When Tl2BaF4 (No. 139) is calculated with r2SCAN+rVV10, the volume per atom is 20.4 Å³/atom.
We ran PBE on ThUAl6 (No. 225) and found that its ΔE_f is -0.21 eV/atom.
When CsYCdTe3 (No. 63) is calculated with HSE06, the calculated VBM–CBM gap is 2.24 eV.
When Sr2TiGeO6 (No. 225) is calculated with r2SCAN+rVV10, the crystal density is 5.73 g/cm3, the energy above the lowest-energy combination of other phases is -13 meV atom⁻¹ and the cohesive energy is 6.06 eV/atom.
We ran r2SCAN on PaCoSi3 (I4mm) and found that its volume per atom is 15.3 Å³/atom.
We ran HSE06 on threefold vacancy beside Ti in HfO2 at Δμ(O) = −3.7 eV and found that its E_rel (first electron) is 1.05 eV, its optical ionisation energy of the first captured electron is 3.53 eV and its binding energy (BE) is 0.527 eV.
When Fe2PdS6 (No. 14) is calculated with HSE06, the calculated VBM–CBM gap is 0.00 eV.
We ran PBE on a CsNi2S2(112) slab (No. 139) and found that its WF is 3.33 eV.
When a Ca2Si(11-22) slab (No. 194) is calculated with r2SCAN, the γ_surf is 0.83 J/m2.
We ran r2SCAN on Mg4Ni8Ga3Sb2 (P-3m1) (no spin) and found that its ΔE_f is -0.27 eV/atom.
We ran r2SCAN on LaTa7W2 (No. 129) and found that its magnetic moment per atom is 0.00 Bohr magnetons per atom.
When ZrNiSb (No. 62) is calculated with r2SCAN, the ΔE_f is -0.69 eV/atom.
When AlAsO3 (No. 148) is calculated with r2SCAN+rVV10, the ΔE_f is -2.34 eV/atom.
When Sr2Sb2O7 (Imma) is measured, the optical gap is 4.3 eV (from a Tauc plot, at an unstated temperature, by diffuse reflectance, on a powder). We ran r2SCAN on Sr2Sb2O7 weberite and found that its calculated VBM–CBM gap is 2.30 eV.
When SrGa4O7 (No. 15) is calculated with evGW0, the calculated VBM–CBM gap is 5.54 eV.
When PbMgZn3Cl12 (No. 149) is calculated with rev-vdW-DF2, the volume per atom is 23.4 Å³/atom.
Experiment gives GeO2 (P3121) a density of 4.228 g/cm³ (α-quartz type, 298 K) and a cohesive energy of 4.9094 eV per atom (hexagonal, 0 K). We ran r2SCAN on α-quartz GeO2 (No. 152) and found that its crystal density is 4.26 g/cm3 and its cohesive energy is 4.95 eV/atom.
We ran r2SCAN on Zn3In2O6 (No. 160) and found that its ΔE_f is -1.65 eV/atom.
We ran r2SCAN on spinel CdAl2O4 and found that its hole self-trapping energy is 0.33 eV and its depth of the in-gap state of the self-trapped hole is 0.94 eV.
When ThTcRuP2 (Pnma) is calculated with r2SCAN, the crystal density is 9.16 g/cm3, the energy above the lowest-energy combination of other phases is 69 meV atom⁻¹, the cohesive energy is 6.05 eV/atom and the electronic density of states at the Fermi level N(E_F) is 0.61 per eV per atom.
When a L21 ScNi2Al(110) slab (non-spin-polarized) is calculated with r2SCAN, the γ_surf is 1.62 J/m2.
When the TiC metal gate on 2.1 nm of HfO2 over 0.5 nm of SiO2 with 1 aluminum atom(s) in the capping plane, 3 oxygen-plane and 4 contact-plane sites vacant, and 3 nitrogen plus 1 oxygen atoms in the second plane is calculated with PBE, the threshold voltage is 0.556 V, the log₁₀ of the gate dielectric leakage is -5.49 A/cm², the channel sheet density N_s is 2.33 10¹²/cm², the EWF is 4.75 eV and the work of separation is 9.85 J/m2.
We ran r2SCAN+rVV10 on Nb4WTe2S2 (Cm) and found that its magnetic moment per atom is 0.00 Bohr magnetons per atom.
Measurements on SrAl2 (Imma) find a density of 3.12 g/cm³ (orthorhombic). We ran r2SCAN on SrAl2 (Imma) and found that its crystal density is 3.12 g/cm3, its energy above the lowest-energy combination of other phases is -9 meV atom⁻¹, its cohesive energy is 3.29 eV/atom and its electronic density of states at the Fermi level N(E_F) is 0.17 per eV per atom.
When GaTeCl (No. 156) is calculated with r2SCAN+rVV10, the magnetic moment per atom is 0.00 Bohr magnetons per atom.
We ran PBEsol on Ru: the Ru(0001) surface with 1 C, 1 Ru and 3 H added, structure 7003ca and found that its E_rel (start = 0) is -0.06 eV.
When KBr2F (P-6m2) is calculated with r2SCAN, the ΔE_f is -1.45 eV/atom.
When CaTm2HfS6 (R3) is calculated with HSE06 (remark: 4f levels left out), the calculated direct band gap is 3.05 eV.
We ran PBE on the (0001) surface of BaAu (P63/mmc) and found that its γ_surf is 0.50 J/m2.
We ran r2SCAN on a LaAgO2(01-12) slab (No. 166) and found that its ionization potential (IP) is 4.80 eV.
We ran r2SCAN+rVV10 on Y2MgTe4 (Fd-3m) and found that its ΔE_f is -1.49 eV/atom.
We ran HSE (33% exact exchange) with PBEsol spin-orbit shift on GaAs with 35% AlAs, doped with 10^18.4 cm⁻³ Zn, grown at 800 °C with anion share 0.6 and 10^−1 bar of hydrogen, annealed at 400 °C and found that its acceptor depth is 0.0521 eV.